When orthorhombic lithium metagermanate (Cmc2<sub>1</sub>) ((010) biaxial strain, ε = -0.5%) is calculated with HSE06@PBE, the calculated smallest direct gap is 5.427 eV. When unstrained Li2GeO3 (Cmc21) is measured, the optical gap is 6.0 eV.
We ran GGA-PBEsol on Cu3Ti-type Cu<sub>3</sub>Sn ((001) biaxial strain, ε = -1.2%) and found that its lattice constant a is 4.213 Å, its lattice constant b is 5.378 Å, its lattice constant c is 4.856 Å, its density is 9.338 g/cm³, its mean distance to the nearest neighbour is 2.592 Å and its shortest distance from Sn to its first shell of neighbours is 2.684 Å. In the lab, Cu3Sn (Pmmn) shows a = 4.32, b = 5.49, c = 4.74 Å (diffraction, on the paper's own axes). In the lab, unstrained Cu3Sn (orthorhombic Cu3Ti type, Pmmn) shows a density of 8.9 g/cm³.
We ran GGA-PBE on trigonal LuYO<sub>3</sub> (P3m1) and found that its formation energy is -3.6 eV/atom.
When tetragonal YCoGa<sub>5</sub> (P4/mmm) is calculated with r²SCAN, the density of states within about 0.2 eV of the Fermi level is 0.263 states/eV per atom.
We ran PET-OMat-S (machine-learned potential) on orthorhombic VCrN<sub>2</sub> (Pmm2) and found that its shear modulus (Hill average) is 246.3 GPa, its Young's modulus (Hill average) is 607.7 GPa, its Poisson's ratio (Hill average) is 0.234, its longitudinal speed of sound in a polycrystal is 10.39 km/s, its transverse speed of sound in a polycrystal is 6.127 km/s and its elastic Debye temperature is 998.9 K.
We ran SevenNet-0 (machine-learned potential) on Fe2PtMn9 (P4/mmm) (-3% uniaxial strain along [100]) and found that its volume is 11 Å³/atom.
We ran GGA-PBEsol on monoclinic InGaAs<sub>2</sub> (Cm) and found that its formation energy is -0.2 eV/atom.
We ran GGA-PBE on CsCl-type cobalt monosilicide (Pm-3m) (at the lattice parameters of CoAl) and found that its magnetic moment is 0.3 μB/atom.
When monoclinic ZnCdIn<sub>4</sub>Se<sub>8</sub> (C2) is calculated with GGA-PBEsol, the volume is 27 Å³/atom.
When cubic tetracobalt nitride (Pm-3m) (at the lattice parameters of Mn<sub>4</sub>N) is calculated with GGA-PBE, the density of states within about 0.2 eV of the Fermi level is 1.342 states/eV per atom, the spin polarisation near the Fermi level is -81.36 % and the largest spin moment on one atom is 1.953 μB. In experiments on Co4N (Pm-3m), the ordered moment is 1.75 μB (film, for Co, 17 K, polarised neutron reflectivity at 0.5 T).
When S2 Se2 V1 W1 (P3m1) (keeping the TaWS2Se2 lattice) is calculated with r²SCAN+rVV10, the calculated band gap is 0.0 eV.
We ran GGA-PBEsol on tetragonal In<sub>3</sub>As<sub>2</sub>Sb (I-4m2) and found that its lattice constant a is 4.417 Å, its lattice constant c is 18.64 Å, its density is 5.628 g/cm³ and its mean distance to the nearest neighbour is 2.680 Å.
When orthorhombic HfTi<sub>3</sub>O<sub>8</sub> (Cmmm) is calculated with r²SCAN, the calculated smallest direct gap is 2.424 eV.
When Be2Ir4GaAl (R-3m) (+0.8% biaxial strain in the (0001) plane) is calculated with r²SCAN, the lattice constant a is 4.151 Å, the lattice constant c is 20.05 Å, the density is 14.71 g/cm³, the mean distance to the nearest neighbour is 2.482 Å, the shortest distance from Al to its first shell of neighbours is 2.507 Å and the longest distance from Al to its first shell of neighbours is 2.535 Å.
When monoclinic MoCrB<sub>8</sub> (C2/m) is calculated with PW91, the density of states within about 0.2 eV of the Fermi level is 0.108 states/eV per atom.
When trigonal PdAl<sub>2</sub>Si<sub>2</sub> (P-3m1) is calculated with PET-OMat-S (machine-learned potential), the lowest optical phonon at the zone centre (negative if imaginary) is 113.5 cm⁻¹.